Calculated properties

ordered W₀.₇₅Mo₀.₂₅ (Cmmm); DFT (PBE) (remark: doubtful); Fermi velocity averaged over the Fermi surface: 7.482 10⁵ m/s
CrPS4 (C2/m); rev-vdW-DF2; V/N: 19.9 Å^3/atom [measured: CrPS4 (C2): volume 20.16 Å³/atom (diffraction)]
Al₄Ru₃Ni (Im-3m), point defect Pt_Ni, 1-in-4 replacement; PET-OMat-S (machine-learned potential); energy of substitution: -0.93 eV
BiYCd₂O₄Br₂ (Pm), point defect S_Br (2-fold site), dopant: S, 25%; r2SCAN+rVV10; net spin magnetization integrated over the cell: 1 Bohr magnetons; maximum atom-resolved spin moment: 0.389 Bohr magnetons
ScGa2AlN4 (P-42m); DFT (PBE); length of lattice vector a: 4.625 Å; lattice parameter c: 4.558 Å; density: 4.554 g/cm3; nearest-neighbor distance averaged over all atoms: 1.958 Å; Sc–neighbour distance averaged over the 4 closest atoms: 2.072 Å
Pb₃S₂Se (C2/m); PET-MAD-S 1.6 (machine-learned potential); lowest q = 0 optical phonon frequency ν_opt (minus sign if imaginary): 22.87 1/cm
Zr₃Si₅C₈ (P-4), point defect Al_Si (site 4 of 4), 1-in-10 replacement; DFT (PBEsol) (remark: doubtful: it includes the strain energy of another functional's geometry); energy of substitution: 0.16 eV
Ti₂PbMgO₆ (I4mm); DFT (PBEsol); ΔH_f: -2.63 eV atom⁻¹